{"compound": "BiRuO3", "space_group": "R3c, #161", "method": "MACE-MPA-0 (machine-learned potential)", "shear modulus (VRH average) [GPa]": 36.34, "Young's modulus (Voigt–Reuss–Hill average) [GPa]": 99.27, "c11 [GPa]": 211.4, "c12 [GPa]": 155.1, "c13 [GPa]": 92.58, "c33 [GPa]": 115.9}
{"compound": "wurtzite-derived zinc silicon nitride", "system": "uniaxial ε_[100] = +1.5%, ε⊥ = 0", "method": "MACE-MPA-0+D3(BJ) (machine-learned potential)", "E_strained − E_unstrained [meV/atom]": 2.573, "uniaxial tensile stress (negative in compression) [GPa]": 5.237}
{"compound": "Sc2PbTe4", "space_group": "Pnma, #62", "method": "r2SCAN", "calculated band-gap energy [eV]": 0.87}
{"compound": "HfTiO4", "space_group": "Pmmm", "system": "+2.25% shear strain between [100] and [010]", "method": "PBE", "average nearest-neighbour interatomic distance [Å]": 2.012, "minimum first-shell coordination distance d_min of Ti [Å]": 1.983, "first-shell Ti bond distance (max.) [Å]": 2.066}
{"compound": "NbMoO4", "space_group": "Pmn2_1, #31", "method": "PET-MAD-S 1.6 (machine-learned potential)", "shear modulus (VRH average) [GPa]": 90.57, "Young's modulus (Voigt–Reuss–Hill average) [GPa]": 239.4, "polycrystalline Poisson's ratio ν (Hill average)": 0.321, "polycrystalline longitudinal elastic wave velocity vl [km/s]": 7.484, "speed of sound (shear waves, polycrystal) [km/s]": 3.839, "Debye temperature from elastic constants [K]": 569.0}
{"compound": "AuMn", "space_group": "Pm-3m, #221", "system": "with the lattice vectors of AuZn", "experimental value": "unstrained AuMn (CsCl type, tetragonally distorted at room temperature, P4/mmm): ordered moment = 4.6 μB (for Mn, extrapolated to 0 K)", "method": "MS2", "D(E) averaged from about 0.2 eV below to about 0.2 eV above EF [states/eV per atom]": 0.466, "⟨vF⟩ [10⁵ m/s]": 7.944, "spin polarization near EF [%]": -36.10, "highest spin magnetic moment among all atomic sites [μB]": 3.870}
{"compound": "Nb2ZrMoO8", "space_group": "Pmm2, #25", "system": "-3% uniaxial strain parallel to [010]", "method": "PBEsol", "lattice parameter a [Å]": 3.415, "length of lattice vector b [Å]": 3.567, "unit-cell parameter c [Å]": 9.942, "D_calc [g/cc]": 6.870, "average nearest-neighbour interatomic distance [Å]": 2.091, "minimum first-shell coordination distance d_min of O [Å]": 2.046}
{"compound": "BaSrZr2O6", "space_group": "Amm2, #38", "system": "+3% (100) biaxial strain, out-of-plane dimension fixed", "method": "HSE06@PBE", "calculated minimum direct band gap [eV]": 5.615}
{"compound": "neodymium oxybromide", "space_group": "Cmme, #67", "system": "uniaxial ε_[100] = +1.5%, ε⊥ = 0", "method": "PBEsol", "net magnetic moment μ [μB/atom]": 0.00}
{"compound": "InAl4P5", "space_group": "R3m, #160", "system": "-3% uniaxial strain parallel to [0001]", "method": "LDA", "remark": "doubtful: the differences between the cells may be largely numerical noise or rounding", "me* [m_e]": 0.35}
{"compound": "Pb2HfTiO6", "space_group": "Amm2, #38", "method": "RPBE", "remark": "doubtful", "me* [m_e]": 1.10}
{"compound": "GeSb2Se2Te2", "system": "sheet", "method": "LDA", "calculated minimum direct band gap [eV]": 0.847}
{"compound": "CoMnAs2", "space_group": "Pmn2_1, #31", "method": "PBEsol", "net magnetic moment μ [μB/atom]": 0.29}
{"compound": "Mg2PdZn", "space_group": "P4/mmm, #123", "system": "-3% uniaxial strain parallel to [110]", "method": "PBE", "D(E) averaged from about 0.2 eV below to about 0.2 eV above EF [states/eV per atom]": 0.315, "uniaxial tensile stress (negative in compression) [GPa]": -3.263}
{"compound": "LiMn2Te4", "space_group": "Fd-3m, #227", "method": "LDA", "remark": "doubtful: it includes the strain energy of another functional's geometry", "ΔEf [eV atom⁻¹]": -0.14}
{"compound": "MnFe2Ni9", "space_group": "P-3m1", "system": "+1.5% uniaxial strain along [11-20]", "method": "PBEsol", "average transverse strain [%]": -0.422}
{"compound": "NbBSi2", "space_group": "R3m, #160", "method": "PBEsol", "lattice parameter a [Å]": 3.119, "unit-cell parameter c [Å]": 19.41, "D_calc [g/cc]": 4.870, "average nearest-neighbour interatomic distance [Å]": 2.287, "minimum first-shell coordination distance d_min of Nb [Å]": 2.294, "first-shell Nb bond distance (max.) [Å]": 2.710}
{"compound": "CeCdCuO4", "space_group": "I4mm, #107", "system": "+1.5% uniaxial strain parallel to [110]", "method": "SevenNet-0 (machine-learned potential)", "E_strained − E_unstrained [meV/atom]": 2.109, "uniaxial tensile stress (negative in compression) [GPa]": 3.519}
{"compound": "CdSiSe2", "space_group": "P-6m2", "method": "r²SCAN+rVV10", "calculated band-gap energy [eV]": 0.00}
{"compound": "ZnCd3S3Se", "space_group": "P1, #1", "method": "PBEsol", "cell volume per atom [Å3/atom]": 24.1}
{"compound": "Sr2TiHfO6", "space_group": "P4/mmm", "method": "PBEsol", "remark": "doubtful", "me* [m_e]": 0.64}
{"compound": "ScSb3Se2Te4", "space_group": "Pm", "method": "PBE+D3(BJ)", "me* [m_e]": 0.27}
{"compound": "fcc platinum", "experimental value": "C44 = 76.5 GPa (fcc)", "method": "PBEsol", "c44 [GPa]": 80.50}
{"compound": "GaAlO3", "space_group": "R-3", "system": "+2.4% uniaxial strain along [0001], other dimensions held", "experimental value": "GaAlO3 (alloy, R-3c): band gap = 6.45 eV (film, XPS energy-loss onset)", "method": "PBE", "calculated band-gap energy [eV]": 3.51}